CaZn2S2Te [Imm2]; DFT-PBE; mass density: 3.768 g/cm3; avg. NN distance rNN: 2.501 angstrom; lattice parameter a: 4.106 angstrom; lattice constant b: 4.247 angstrom; lattice parameter c: 18.32 angstrom; mean distance between the calcium site and the 4 closest atoms: 2.852 angstrom
ordered Ge0.25Si0.75O2 [Cmmm, no. 65]; DFT-PBEsol; mass density: 4.785 g/cm3; avg. NN distance rNN: 1.783 angstrom; lattice parameter a: 5.988 angstrom; lattice constant b: 6.033 angstrom; lattice parameter c: 5.474 angstrom; mean distance between the germanium site and the 6 closest atoms: 1.872 angstrom
ordered Sn0.25Si0.75O2 [Pmm2, no. 25]; DFT-PBE; mass density: 4.997 g/cm3; avg. NN distance rNN: 1.811 angstrom; lattice parameter a: 6.216 angstrom; lattice constant b: 6.227 angstrom; lattice parameter c: 5.683 angstrom
InBAsSb [Pm, no. 6]; DFT-r2SCAN; mass density: 5.785 g/cm3; avg. NN distance rNN: 2.340 angstrom; lattice parameter a: 7.174 angstrom; lattice constant b: 3.925 angstrom; lattice parameter c: 7.175 angstrom; interaxial angle β in the conventional cell: 113.7 °
TiNiLa2O6 [Fm-3m, no. 225]; DFT-PBEsol (remark: not the ground state); mass density: 6.874 g/cm3; avg. NN distance rNN: 2.083 angstrom; lattice parameter a: 7.743 angstrom; mean distance between the nickel site and the 6 closest atoms: 1.957 angstrom
NiWMoAl [F-43m]; DFT-PBE; mass density: 10.43 g/cm3; avg. NN distance rNN: 2.664 angstrom; lattice parameter a: 6.152 angstrom; mean distance between the nickel site and the 8 closest atoms: 2.664 angstrom
ordered MoGe0.5Sn0.5 [P-6m2, no. 187], at 4 GPa; DFT-PBE; mass density: 9.242 g/cm3; avg. NN distance rNN: 2.615 angstrom; mean distance between the molybdenum site and the 4 closest atoms: 2.615 angstrom
W2GeSiO8 [Cmm2]; DFT-PBE; mass density: 8.131 g/cm3; avg. NN distance rNN: 1.869 angstrom; lattice parameter a: 6.270 angstrom; lattice constant b: 6.288 angstrom; lattice parameter c: 6.179 angstrom; mean distance between the tungsten site and the 6 closest atoms: 2.028 angstrom
MoHfN [I-4m2, no. 119]; DFT-r2SCAN; mass density: 11.96 g/cm3; avg. NN distance rNN: 2.164 angstrom; lattice parameter a: 4.417 angstrom; lattice parameter c: 8.213 angstrom; mean distance between the hafnium site and the 3 closest atoms: 2.200 angstrom
PbGe2 [P-3m1, no. 164]; DFT-PBEsol; mass density: 6.839 g/cm3; avg. NN distance rNN: 2.535 angstrom; lattice parameter a: 4.304 angstrom; lattice parameter c: 10.67 angstrom; mean distance between the lead site and the 4 closest atoms: 2.759 angstrom
MoSnHfSe6 [P3m1]; rev-vdW-DF2; mass density: 6.753 g/cm3; avg. NN distance rNN: 2.653 angstrom; lattice parameter a: 3.666 angstrom; lattice parameter c: 18.32 angstrom; mean distance between the molybdenum site and the 6 closest atoms: 2.607 angstrom
ordered CdSe0.5Te0.5 [P2, no. 3]; DFT-PBEsol; mass density: 6.554 g/cm3; avg. NN distance rNN: 2.695 angstrom; lattice parameter a: 7.539 angstrom; lattice constant b: 4.347 angstrom; lattice parameter c: 10.00 angstrom; interaxial angle β in the conventional cell: 90.02 °
TiFeLa2S6 [Fm-3m, no. 225]; DFT-PBEsol; mass density: 5.085 g/cm3; avg. NN distance rNN: 2.419 angstrom; lattice parameter a: 9.084 angstrom; mean distance between the iron site and the 6 closest atoms: 2.204 angstrom
Ta2W3CN4 [I4/mmm]; DFT-PBEsol; mass density: 15.47 g/cm3; avg. NN distance rNN: 2.135 angstrom; lattice parameter a: 2.927 angstrom; lattice parameter c: 24.59 angstrom; mean distance between the tungsten site and the 6 closest atoms: 2.250 angstrom
ordered Y2Al0.5Ga0.5N3 [Cm, no. 8]; DFT-r2SCAN; mass density: 4.840 g/cm3; avg. NN distance rNN: 2.059 angstrom; lattice parameter a: 12.59 angstrom; lattice constant b: 3.599 angstrom; lattice parameter c: 8.261 angstrom; interaxial angle β in the conventional cell: 100.4 °
CaF2-type CoSi2, ε_biax = +1.5% in the (001) plane; DFT-PBEsol; mass density: 4.997 g/cm3; avg. NN distance rNN: 2.317 angstrom; shortest bond length from Si to its first coordination sphere: 2.317 angstrom; longest Si–X distance (X = first-shell neighbor): 2.317 angstrom; out-of-plane strain ε⊥ for the (001) orientation: -1.725 %; vs measured: unstrained CoSi2 (C1, Fm-3m): density 4.98 g/cm³
Li2ZnMnO4 [P-6m2]; DFT-PBE; mass density: 3.950 g/cm3; avg. NN distance rNN: 1.913 angstrom; lattice parameter a: 3.414 angstrom; lattice parameter c: 8.255 angstrom; mean distance between the manganese site and the 5 closest atoms: 1.903 angstrom
BaCaZr2O6 [I-42m]; DFT-PBEsol; mass density: 5.487 g/cm3; avg. NN distance rNN: 2.196 angstrom; lattice parameter a: 5.743 angstrom; lattice parameter c: 8.367 angstrom; mean distance between the zirconium site and the 6 closest atoms: 2.094 angstrom
LiCsO [Cmcm, no. 63]; DFT-PBEsol; mass density: 3.411 g/cm3; avg. NN distance rNN: 2.140 angstrom; lattice parameter a: 5.309 angstrom; lattice constant b: 10.79 angstrom; lattice parameter c: 5.300 angstrom; mean distance between the lithium site and the 2 closest atoms: 1.769 angstrom
Mn2AuAl [P4/mmm]; DFT-PBE; mass density: 9.149 g/cm3; avg. NN distance rNN: 2.696 angstrom; lattice parameter a: 3.318 angstrom; lattice parameter c: 5.503 angstrom; mean distance between the aluminum site and the 10 closest atoms: 2.710 angstrom
rock salt NaCl [Fm-3m, no. 225]; DFT-PBEsol; mass density: 2.216 g/cm3; avg. NN distance rNN: 2.798 angstrom; lattice parameter a: 5.595 angstrom; mean distance between the sodium site and the 6 closest atoms: 2.798 angstrom; vs measured: density 2.18 g/cm³, a = 5.64 Å (298 K)
fluorite-type SrCl2 [Fm-3m, no. 225]; DFT-PBE; mass density: 3.010 g/cm3; avg. NN distance rNN: 3.051 angstrom; lattice parameter a: 7.046 angstrom; mean distance between the chlorine site and the 4 closest atoms: 3.051 angstrom; vs measured: density 3.052 g/cm³ (fluorite, 300 K, X-ray density), a = 6.98 Å (C1 (fluorite or antifluorite type))
In3GaS4 [P3m1]; PBE+D3(BJ); mass density: 4.519 g/cm3; avg. NN distance rNN: 2.489 angstrom; lattice parameter a: 3.802 angstrom; lattice parameter c: 15.92 angstrom; mean distance between the sulfur site and the 3 closest atoms: 2.489 angstrom
zinc blende InP, ε_biax = -4.5% in the (001) plane; DFT-PBE; mass density: 4.807 g/cm3; avg. NN distance rNN: 2.543 angstrom; shortest bond length from P to its first coordination sphere: 2.543 angstrom; longest P–X distance (X = first-shell neighbor): 2.543 angstrom; out-of-plane strain ε⊥ for the (001) orientation: 4.626 %; vs measured: unstrained InP (zincblende, F-43m): density 4810 kg/m³ (298 K)
BaCa3Al2Nb2O12 [I4mm]; DFT-r2SCAN; mass density: 4.816 g/cm3; avg. NN distance rNN: 2.057 angstrom; lattice parameter a: 5.532 angstrom; lattice parameter c: 15.54 angstrom; mean distance between the calcium site and the 12 closest atoms: 2.765 angstrom
ScIn3O6 [R3, no. 146]; DFT-PBE; mass density: 6.245 g/cm3; avg. NN distance rNN: 2.124 angstrom; lattice parameter a: 5.517 angstrom; lattice parameter c: 14.69 angstrom; mean distance between the scandium site and the 6 closest atoms: 2.147 angstrom
CsPbIBr2 [P4/mmm]; DFT-r2SCAN; mass density: 4.624 g/cm3; avg. NN distance rNN: 3.262 angstrom; lattice parameter a: 5.948 angstrom; lattice parameter c: 6.362 angstrom; mean distance between the bromine site and the 2 closest atoms: 2.974 angstrom
PdPtSi [P6_3/mmc, no. 194]; DFT-PBE; mass density: 12.49 g/cm3; avg. NN distance rNN: 2.546 angstrom; lattice parameter a: 4.178 angstrom; mean distance between the palladium site and the 3 closest atoms: 2.412 angstrom
GaHf [P-6m2, no. 187]; DFT-PBE; mass density: 10.50 g/cm3; avg. NN distance rNN: 2.939 angstrom; lattice parameter a: 3.124 angstrom; lattice parameter c: 4.642 angstrom; mean distance between the gallium site and the 12 closest atoms: 3.032 angstrom
NbSiC2 [P63mc]; DFT-PBEsol; mass density: 4.944 g/cm3; avg. NN distance rNN: 1.955 angstrom; lattice parameter a: 3.203 angstrom; lattice parameter c: 10.96 angstrom; mean distance between the niobium site and the 4 closest atoms: 2.071 angstrom
CsCl-type AuMg; DFT-PBEsol; mass density: 10.65 g/cm3; avg. NN distance rNN: 2.819 angstrom; lattice parameter a: 3.255 angstrom; mean distance between the magnesium site and the 8 closest atoms: 2.819 angstrom; vs measured: a = 3.266 Å (CsCl type (B2))
SnPbSSe [R3m, no. 160]; DFT-PBEsol; mass density: 5.415 g/cm3; avg. NN distance rNN: 2.712 angstrom; lattice parameter a: 3.886 angstrom; lattice parameter c: 30.73 angstrom; mean distance between the tin site and the 4 closest atoms: 2.881 angstrom